STO in R-3, no. 148, (11-20) surface, slab thickness = 8.0 Å
functional: HSE06
calculated smallest direct gap: 5.278 eV
lab value: bulk SrTiO3 (cubic perovskite, Pm-3m): smallest direct gap 3.77 eV (single crystal, 300 K, spectroscopic ellipsometry)

Sn3Ge2S2Se8 in Cm, sheet, 1 layer
functional: LDA
calculated smallest direct gap: 0.340 eV

barium tin telluride BaSn5Te6 in C2/m, no. 12
functional: HSE06
calculated smallest direct gap: 0.852 eV
hole mass (harmonic mean over directions): 0.118 m_e

BeCd2O3 in Cmc21, (110) surface, 15.0 Å film
functional: HSE06
calculated smallest direct gap: 1.870 eV

Cs2PdTeO6 in P-3m1, no. 164
functional: r²SCAN
calculated smallest direct gap: 2.670 eV

MgZn2S2Te in Imm2, no. 44
functional: HISS
calculated smallest direct gap: 2.645 eV

sodium indium bromide Na4InBr5 in I4/m, no. 87, (1 0 0) surface, slab thickness = 14.4 Å
functional: GGA-PBEsol
calculated smallest direct gap: 2.292 eV

Fr2AgAuCl6 in I4/mmm, (100) surface, 3.6 Å film
functional: HISS
calculated smallest direct gap: 3.211 eV

hafnium tin platinum selenide HfSnPtSe6 in R3, no. 146, two-dimensional structure, layer number N = 1
functional: HISS
calculated smallest direct gap: 2.354 eV
hole mass (harmonic mean over directions): 0.301 m_e

lithium thallium selenide LiTlSe2 in I-42d, no. 122, (1 1 0) surface, slab thickness = 10.5 Å
functional: HSE06
calculated smallest direct gap: 2.063 eV

silver bromide AgBr3 in R-3m, no. 166
functional: HSE06
calculated smallest direct gap: 1.246 eV

Hf4ZrS5Se5 in Cm, no. 8
functional: rVV10
calculated smallest direct gap: 0.717 eV